First-principles data

## hexagonal CuLaP [P63/mmc]
r2SCAN+rVV10 results
principal component of the electric field gradient at the copper nucleus: 4.79 10²¹ V/m²
Cu quadrupolar asymmetry parameter ηQ: 0.00
quadrupole resonance frequency ν_NQR of ⁶³Cu: 12.74 MHz
⁶³Cu nuclear quadrupole coupling constant (NQCC): 25.48 MHz

## orthorhombic BeGeN2 [Pna21]
r2SCAN results
effective hole mass mh* along the direction of largest mass: 1.87 m_e
splitting between the top two valence bands at the VBM: 0.06 eV
closest approach in energy of the next band to the lowest conduction band in the vicinity of the CBM: 1.36 eV
closest approach in energy of the top valence band to the next lower band around the VBM: 0.00 eV

## monoclinic GaInLi2O4 [Pc]
r2SCAN+rVV10 results
atomic volume: 11.6 A^3/atom

## rhombohedral NaHTe [R3m]
r2SCAN results
heat of formation: -0.48 eV atom⁻¹

## orthorhombic Sr3SiO [Pnma]
HSE06 results
calculated direct gap Eg^dir: 0.76 eV
mass per unit volume: 3.98 g/cm³
E_hull (compound itself excluded from the hull): -13 meV/atom
expt.: optical gap = 0.84 eV (from a Tauc plot for a direct gap, at room temperature, by diffuse reflectance, on a pressed powder)

## orthorhombic V3CAs [Cmcm]
r2SCAN results
rigidity modulus: 86 GPa
E: 225 GPa

## tetragonal ZnNaP [P4/nmm]
r2SCAN+rVV10 results
remark: without LO-TO splitting
highest optical phonon frequency at Γ: 305 cm⁻¹

## NaSn2As2 [R-3m]
r2SCAN+rVV10 results
mass per unit volume: 5.35 g/cm³
E_hull (compound itself excluded from the hull): -24 meV/atom
atomization energy per atom: 3.16 eV atom⁻¹
total DOS at the Fermi energy: 0.30 per eV per atom

## A15 SnZr3
r2SCAN results
mass per unit volume: 7.27 g/cm³
total DOS at the Fermi energy: 1.033 per eV per atom

## trigonal Bi2S2BrCl [P3m1]
r2SCAN+D4 results
atomic volume: 29.3 A^3/atom

## tetragonal Al2CaSe4 [I422]
r2SCAN with independent particles and G0W0's gap, at long wavelengths results
independent-particle birefringence Δn in the long-wavelength limit: 0.095
static refractive index in the independent-particle approximation: 2.24

## monoclinic neodymium tantalate [P21/c]
HSE06 results
remark: 4f levels left out
calculated band-gap energy: 5.22 eV